Compound; Space group; System; Method; Remark; Result; measured
Y4Bi3Sb; No. 221; neutral Bi antisite on the Sb site (Bi_Sb), 32-site supercell, all Δμ = 0 relative to the elemental phases; DFT-PBE; -; E_form 0.48 eV; -
TaSiC2; No. 186; Fe replacing Si (Fe_Si), substituted fraction x = 1/8; DFT (LDA); doubtful: it includes the strain energy of another functional's geometry; substitutional energy 1.62 eV; -
titanium (Ti); -; (0001) thin film, thickness ~9 Å, Ta replacing the outermost Ti atoms; DFT-r2SCAN; -; vacuum work function 4.99 eV; -
La2YLuO6; No. 8; -; LAK; -; calculated electronic band gap 4.38 eV; -
SrZrO2; No. 160; -; DFT-PBEsol; -; mean atomic volume 18.7 Å^3/atom; -
Si9C; No. 44; (100) surface, film thickness 7.3 Å; DFT (LDA); -; vacuum work function 4.92 eV; -
ordered In1.5Ga0.5O3; No. 146; F replacing O (F_O) (site 2 of 2), substituted fraction x = 1/24; DFT-PBE; doubtful; substitutional energy -0.45 eV; -
zinc-blende ZnS; -; (110) surface, film thickness 7.6 Å; HSE06+D3(BJ); -; ionization potential (IP) 6.77 eV; ionisation energy 7.5 eV ((110) face, photoemission)